tetragonal PaEu2O4Cl (P4/mmm, tetragonal) | r2SCAN | atomic volume: 16.9 A^3/atom
monoclinic BiTlO2 (P2_1/m, monoclinic) | r2SCAN+rVV10 | atomic volume: 21.1 A^3/atom
hexagonal Bi2Te3O9 (P6_3/m, hexagonal) | r2SCAN | atomic volume: 19.4 A^3/atom
tetragonal Zn3HgS4 (I-42m, tetragonal) | r2SCAN+rVV10 | atomic volume: 20.7 A^3/atom
hexagonal TaCaB4 (P6/mmm, hexagonal) | r2SCAN | atomic volume: 10.4 A^3/atom
triclinic PbLiP3O9 (P-1, triclinic) | r2SCAN | atomic volume: 12.7 A^3/atom [lab value: volume 12.63 Å³/atom (diffraction)]
trigonal Ga2TeSe (P-3m1, trigonal) | vdW-DF-cx | atomic volume: 27.3 A^3/atom
monoclinic Zn3S2F2 (C2, monoclinic) | r2SCAN+rVV10 | atomic volume: 16.3 A^3/atom
tetragonal PbSO4 (I4_1/a, tetragonal) | PBEsol | atomic volume: 13.1 A^3/atom
monoclinic RhOF (P2_1/c, monoclinic) | r2SCAN | atomic volume: 11.1 A^3/atom
Zr2CCl2 (R-3m) | vdW-DF3-opt2 | atomic volume: 18.1 A^3/atom
TiCoGa4Ge (P4/mmm) | BEEF-vdW | atomic volume: 16.0 A^3/atom
CsPt2Si2 (I4/mmm) | PBE | atomic volume: 25.6 A^3/atom
tetragonal V4BaNa2N8 (I4/mmm, tetragonal) | r2SCAN | atomic volume: 13.5 A^3/atom
CsBaPt4 (F-43m) | r2SCAN | atomic volume: 21.5 A^3/atom
1T-NiTe2 | r2SCAN+rVV10 | atomic volume: 22.6 A^3/atom [lab value: volume 22.94 Å³/atom (diffraction)]
tetragonal Pd3Hf2Mg3 (P4mm, tetragonal) | r2SCAN | atomic volume: 17.8 A^3/atom
Na2MoO4 (Fd-3m) | r2SCAN+U | atomic volume: 13.3 A^3/atom [lab value: volume 13.50 Å³/atom (298 K, diffraction)]
cubic AgPdMg2 (Fm-3m, cubic) | r2SCAN | atomic volume: 16.8 A^3/atom
trigonal AlMgNaF6 (P312, trigonal) | r2SCAN | atomic volume: 11.8 A^3/atom
monoclinic ThTe3 (P2_1/m, monoclinic) | r2SCAN+rVV10 | atomic volume: 35.9 A^3/atom
orthorhombic RhYSb (Pnma, orthorhombic) | r2SCAN | atomic volume: 21.2 A^3/atom
cubic AuCsF6 (F-43m, cubic) | r2SCAN | atomic volume: 23.7 A^3/atom
rhombohedral AgK4Br5 (R-3m, rhombohedral) | r2SCAN+rVV10 | atomic volume: 32.1 A^3/atom